Task: estimate the DFT-PBEsol result for TiSi2O6 [C222, No. 21].
Answer: formation enthalpy -2.9 eV atom⁻¹

Task: estimate the SOGGA result for Sr3Ag2Zn2Sb4 [P-3m1, No. 164] (remark: without LO-TO splitting).
Answer: highest phonon wavenumber at q = 0 (without LO–TO splitting) 183 cm⁻¹

Q: What does DFT-HSE06 give for YRu3B2 [P6/mmm]?
A: The mean atomic volume is 13 Å³ per atom.
As measured, it has a volume of 13.13 Å³/atom (diffraction).

Task: estimate the rSCAN result for Zr4GaB [P4/mcc, No. 124].
Answer: electronic DOS in a window of about ±0.4 eV centered on the Fermi energy 1.005 states/eV per atom

Task: estimate the DFT-HSE06 result for Cu2ZnSnSe2Te2 [C2, No. 5] (+2.25% uniaxial strain along [001]).
Answer: theoretical band gap 0.5 eV

Task: estimate the HSE06+D3 result for CBrN [I4mm, No. 107] (at 4 GPa).
Answer: theoretical band gap 5.4 eV

Q: What does SG4 give for Hg2SiTe4 [I-42m, No. 121] (remark: without LO-TO splitting)?
A: The highest phonon wavenumber at q = 0 (without LO–TO splitting) is 361 cm⁻¹.

Q: What does OFR2 give for Pb2PtO2F2 [I4/mmm, No. 139] (on the lattice of Ba2PtO2F2)?
A: The electronic DOS in a window of about ±0.2 eV centered on the Fermi energy is 0.474 states/eV per atom.

Task: estimate the mBEEF result for Ir7Ag [Fmm2, No. 42].
Answer: electronic DOS in a window of about ±0.2 eV centered on the Fermi energy 1.060 states/eV per atom

Task: estimate the PET-OMat-S (machine-learned potential) result for CsHSb2MoO9 [P21/c, No. 14].
Answer: bulk modulus B_0 28 GPa

Q: What does r2SCAN+D3(BJ) give for HfSeS4 [P2/m, No. 10]?
A: The electron effective mass is 0.23 m₀.

Q: What does DFT-PBEsol give for a sheet of ScGeBiTe4 (remark: doubtful)?
A: The conduction band minimum below the vacuum level is 4.8 eV.

Q: What does DFT-r2SCAN give for infinite-layer LaNiO2 (remark: doubtful)?
A: The formation enthalpy is -2.5 eV atom⁻¹.

Q: What does DFT-r2SCAN give for α-cristobalite GeO2 (+2% uniaxial strain along [100])?
A: The mean atomic volume is 15 Å³ per atom.
In experiments on unstrained GeO2 (P42/mnm), the volume is 9.26 Å³/atom (diffraction).

Q: What does mTASK give for InN [P42/mnm, No. 136]?
A: The directional harmonic mean hole mass ⟨1/m_h*⟩⁻¹ is 0.166 m₀.

Q: What does DFT-PBEsol give for FeSi [Pm-3m] (+1% biaxial strain in the (111) plane) (remark: doubtful: the k-mesh, or the interpolation on it, may be too coarse)?
A: The electronic DOS in a window of about ±0.2 eV centered on the Fermi energy is 0.339 states/eV per atom and the average v_F is 1.600 10⁵ m/s.

Q: What does DSH give for LiRhS2 [R-3m, No. 166]?
A: The theoretical band gap is 2.2 eV.

Q: What does r2SCAN+rVV10 give for Zr4Ni5Ag3Sn4 [P-43m]?
A: The formation enthalpy is -0.3 eV atom⁻¹.

Task: estimate the DFT-r2SCAN result for BaRhSbO6 [P-31c, No. 163] (on the lattice of BaRhBiO6).
Answer: magnetic moment 0.2 μB per atom

Task: estimate the r2SCAN+rVV10 result for Mo3VS2Se6 [P3m1] (remark: doubtful: it includes the strain energy of another functional's geometry).
Answer: formation enthalpy -0.6 eV atom⁻¹

Q: What does DFT-r2SCAN give for CdCu2ZnO4 [Cmmm]?
A: The theoretical band gap is 0.0 eV.

Task: estimate the DFT-r2SCAN result for CsKMoBr6 [F-43m, No. 216].
Answer: formation enthalpy -1.5 eV atom⁻¹

Q: What does WC give for Ca3Fe2O5I2 [I4/mmm, No. 139]?
A: The electronic DOS in a window of about ±0.4 eV centered on the Fermi energy is 0.323 states/eV per atom, the spin polarization near the Fermi level is -23.37 % and the maximum spin magnetic moment on a single atom is 3.428 μ_B.

Task: estimate the HSEsol result for LaAsO4 [I41/amd, No. 141].
Answer: theoretical band gap 5.9 eV

Task: estimate the DFT-PBEsol result for MgBeZn2S4 [I-42m, No. 121].
Answer: mean atomic volume 19 Å³ per atom

Q: What does MACE-MPA-0 (machine-learned potential) give for RuNi2Al3 [P-3m1, No. 164]?
A: The minimum optical phonon frequency ω_min at the Γ point (imaginary modes negative) is 144.1 cm⁻¹.

Task: estimate the DFT-r2SCAN result for CaYFe2O5 [P4/mmm] (on the lattice of BaYFe2O5).
Answer: magnetic moment 1.0 μB per atom

Q: What does DFT-r2SCAN give for BaZrPbO5 [C2/c, No. 15]?
A: The directional harmonic mean hole mass ⟨1/m_h*⟩⁻¹ is 0.746 m₀ and the 50th-percentile optical transition energy is 6.993 eV.

Q: What does DFT-HSE06 give for MgMnIn4Se8 [R3m, No. 160] (remark: not the ground state)?
A: The maximum spin magnetic moment on a single atom is 4.523 μ_B.

Q: What does MACE-MPA-0 (machine-learned potential) give for HfZrAg [I4mm, No. 107] (remark: without LO-TO splitting)?
A: The highest phonon wavenumber at q = 0 (without LO–TO splitting) is 172 cm⁻¹.

Task: estimate the DFT-HSE06 result for Ca2Sc2O5 [P4/mmm, No. 123].
Answer: formation enthalpy -3.2 eV atom⁻¹

Q: What does TPSS give for Sc2InO [R-3m]?
A: The electronic DOS in a window of about ±0.2 eV centered on the Fermi energy is 0.316 states/eV per atom and the average v_F is 4.865 10⁵ m/s.